DFT results

formula & symmetry & case & functional & remark & result & experiment \\
\hline
ordered In$_{0.5}$Ga$_{0.5}$N & I-42d, #122 & - & HSE06 & - & calculated least direct gap 1.50 eV & In0.5Ga0.5N (alloy, wurtzite, P63mc): band gap 1.75 eV (film, 295 K, optical absorption) \\
Mn3O4 & I-42m & - & r²SCAN+U & - & volume 13.3 Å³/atom & Mn3O4 (I41/amd): volume 11.21 Å³/atom (diffraction) \\
Ti2TaCo6Ge3 & P-3m1 & - & r2SCAN & - & density 9.38 g/cm³; energy above competing phases 37 meV/atom; cohesive energy 5.19 eV/atom; states at Fermi level 0.13 per eV per atom & - \\
Pt$_2$Li$_7$As$_3$ & P-3m1, #164 & - & r2SCAN & - & bulk modulus 71 GPa & - \\
O3-CrKS$_2$ & - & - & r2SCAN & the magnetic order is undecided & largest atomic moment 2.85 μB; magnetisation 0.43 T; lead of parallel spins over the best other order 0.0 meV per magnetic atom & ordered moment 3.04 μB (for Cr, by neutron scattering) \\
WVB$_4$ & P6$_3$mc, #186 & spin-unpolarized & PBE & - & shear modulus 239 GPa; Young's modulus 563 GPa & - \\
Ca2ZnF6 & Ccce & - & r2SCAN & - & density 3.73 g/cm³; energy above competing phases 14 meV/atom; cohesive energy 4.89 eV/atom & - \\
LiBi2AuSe4 & C2/c & - & r²SCAN+rVV10 & - & volume 25.4 Å³/atom & - \\
InMn$_3$O$_4$ & P-43m, #215 & - & r2SCAN & - & formation energy -1.67 eV/atom & - \\
Re$_4$PrSi$_2$ & Pnnm, #58 & - & PBE & - & formation energy -0.40 eV/atom & - \\
Au$_4$Ag$_2$S$_3$ & Pnn2, #34 & - & r²SCAN+rVV10 & - & magnetic moment 0.00 μB/atom & - \\
Al$_3$BC$_3$ & P6$_3$/mmc, #194 & - & PBE & - & density 2.62 g/cm³; energy above competing phases 5 meV/atom; cohesive energy 5.82 eV/atom & Al3BC3 (phase not stated): density 2.58 g/cm³ (ceramic) \\
Mn$_2$NiLiO$_6$ & C2/m, #12 & - & r2SCAN & - & calculated least direct gap 1.15 eV & - \\
Mg3TeSeS & P63mc & - & r²SCAN+rVV10 & - & density 4.07 g/cm³; energy above competing phases 69 meV/atom; cohesive energy 3.62 eV/atom & - \\
Zr$_5$Sc$_2$O$_{13}$ & P1, #1 & - & PBE & - & formation energy -3.42 eV/atom & - \\
Li$_3$SbO$_4$ & I4/mmm, #139 & - & r2SCAN & - & shear modulus 91 GPa; Young's modulus 208 GPa & - \\